Computed values

[DFT (PBE)] CuCsF2 (R-3m): mean electron effective mass = 0.53 m_e
[DFT (LDA)] Ni3PtSi4 (R3), ε_[0001] = +2.4%, uniaxial: lattice constant a = 6.406 Å, lattice constant c = 8.019 Å, density = 8.451 g/cm³, mean distance to the nearest neighbour = 2.352 Å, shortest distance from Si to its first shell of neighbours = 2.330 Å, longest distance from Si to its first shell of neighbours = 2.979 Å
[DFT (PBEsol)] γ-copper(I) bromide (F-43m), biaxial ε_∥ = -1%, (111) plane (remark: without LO-TO splitting): highest zone-center phonon frequency = 155 cm-1; vs experimental value: unstrained CuBr (F-43m): highest zone-centre phonon 135 cm⁻¹ (77 K, inelastic neutron scattering)
[DFT (PBE)] Al2NP (Pmc2_1): longitudinal speed of sound in a polycrystal = 8.755 km/s, transverse speed of sound in a polycrystal = 4.909 km/s, elastic Debye temperature = 659.5 K
[DFT (PBEsol)] Ir4SiGe (P-6m2): density of states within about 0.2 eV of the Fermi level = 0.484 states/eV per atom
[MACE-MPA-0 (machine-learned potential)] ordered Cd0.5Zn0.5O (P3m1), biaxial ε_∥ = +0.5%, (0001) plane (remark: without LO-TO splitting): highest zone-center phonon frequency = 507 cm-1
[rev-vdW-DF2] BiAgNCl (R3m), external pressure of 2 GPa: calculated smallest direct gap = 1.361 eV
[AM05] ordered Mg0.25Zn0.75Se (P3m1): volume = 23 Å³/atom
[PBE+D3(BJ)] BeBi2TiO6 (P4mm) (remark: doubtful): mean electron effective mass = 0.31 m_e
[DFT (PBEsol)] Nb2Zr4CN5 (Pm), biaxial ε_∥ = +1%, (100) plane: density of states within about 0.4 eV of the Fermi level = 0.346 states/eV per atom, energy relative to the unstrained cell = 3.569 meV/atom, mean in-plane stress, positive in tension = 5.085 GPa
[optB88-vdW] W3NbS8 (Pmm2): volume = 19 Å³/atom
[GFN1-xTB (tight binding)] Ni2PtCoSi4 (Pm) (remark: doubtful: it relaxed to a cell whose proportions differ from the given one's by over 8%): volume = 14 Å³/atom
[PET-OMat-S (machine-learned potential)] NbCu (Pm-3m): elastic constant C11 = 135.0 GPa, elastic constant C12 = 170.9 GPa, elastic constant C44 = 61.49 GPa
[DFT (r2SCAN)] Cr4Sc2O9 (Pbam): largest spin moment on one atom = 2.860 μB
[DFT (PBE)] hafnium nitride (P6_3/mmc): density of states at the Fermi level = 0.278 states/eV per atom
[vdW-DF-C09] AlIn3P2As2 (Cm), biaxial ε_∥ = -1%, (001) plane: hole mass (harmonic mean over directions) = 0.129 m_e
[RPBE] HgTm (Pm-3m): net magnetic moment = 0.8 μB/atom
[PET-OMAD-S (machine-learned potential)] Al4PAs3 (I-42m): elastic constant C44 = 49.12 GPa, Poisson's ratio (Hill average) = 0.276, Vickers hardness (empirical estimate) = 5.626 GPa, longitudinal speed of sound in a polycrystal = 5.959 km/s, transverse speed of sound in a polycrystal = 3.313 km/s, elastic Debye temperature = 390.6 K
[r2SCAN+D3(BJ)] AgAsSe2 (R-3m), external pressure of 1.5 GPa: volume = 21 Å³/atom; vs experimental value: AgAsSe2 (R-3m) at ambient pressure: volume 22.54 Å³/atom (diffraction)
[PBEsol+D3(BJ)] AlIn2N2As (P3m1): formation energy = -0.1 eV/atom
[DFT (PBE)] Mn4O5 (Cmcm) (remark: not the ground state): net magnetic moment = 1.9 μB/atom
[HSE06@PBE] ordered Ga1.5In0.5O3 (Cm): calculated band gap = 3.3 eV; vs experimental value: Ga1.5In0.5O3 (alloy): band gap 4.55 eV (film)
[DFT (PBE)] NiFeV6 (Pm-3) (remark: doubtful: the average over energy may be far from the value at the Fermi level itself, and can even change the other way): density of states within about 0.2 eV of the Fermi level = 0.866 states/eV per atom
[GFN1-xTB (tight binding)] NbWSe2S2 (P3m1): volume = 18 Å³/atom
[DFT (PBEsol)] ScBi2LaO6 (R3) (remark: doubtful: it includes the strain energy of another functional's geometry): formation energy = -2.2 eV/atom
[r2SCAN+SOC] MoTa3S7Se (P3m1) (remark: doubtful): density of states within about 0.4 eV of the Fermi level = 0.442 states/eV per atom
[PET-OMat-S (machine-learned potential)] ordered Ga0.5Al0.5Sb (P3m1): volume = 30 Å³/atom
[DFT (PBE)] Fe8Co5Pd3 (Cmm2), +3% biaxial strain in the (001) plane, other dimensions held: net magnetic moment = 2.1 μB/atom
[DFT (r2SCAN)] magnesium metavanadate (Fm-3m): volume = 11 Å³/atom; vs experimental value: MgV2O6 (C2/m): volume 11.28 Å³/atom (diffraction)
[PBE+U] PtEuLi4 (Pmma): net magnetic moment = 0.0 μB/atom
[DFT (PBEsol)] Zr3N (P6322): formation energy = -1.1 eV/atom
[DFT (PBE)] Ruddlesden-Popper Sr2TiO4 (I4/mmm), at 10 GPa: volume = 13 Å³/atom; vs experimental value: Sr2TiO4 (I4/mmm) at ambient pressure: volume 13.58 Å³/atom (diffraction)